MoNbSe$_8$W$_2$ [No. 25] by PBE+D3(BJ) => cell parameter a 3.318 Å, b lattice parameter 12.63 Å, c-axis length 5.748 Å
C15 NaPt$_2$, neutral O interstitial, periodic cell with 24 atoms by r2SCAN => max. displacement of host atoms 0.242 Å
Ti2Al5 [R-3m], neutral O interstitial, 28-atom cell by optB88-vdW => D(E) averaged from about 0.4 eV below to about 0.4 eV above E$_F$ 0.647 states/eV per atom
cadmium monoxide (CdO) [No. 225], (1 1 0) face, 10.0 Å thick by WC (remark: doubtful) => D(E) averaged from about 0.2 eV below to about 0.2 eV above E$_F$ 0.123 states/eV per atom
LiP5 [Pna21], (100) surface, 10.5 Å film by LDA => calculated minimum vertical band gap 0.670 eV
ordered Ta$_{0.5}$Nb$_{0.5}$C [No. 123] by PET-OMAD-S (machine-learned potential) => formation energy -0.66 eV per atom
ordered InSe$_{0.5}$S$_{0.5}$ [No. 156], 2D sheet, 4-layer slab by HSE06 (remark: doubtful) => E$_{vac}$ − E$_{CBM}$ 4.58 eV
Sb$_2$SeTe$_2$ [No. 160], 2D sheet, 3-layer slab by HSE06 => calculated band gap 0.24 eV [experiment: bulk Sb2SeTe2 (alloy, R-3m): band gap 0.24 eV (300 K, infrared transmission)]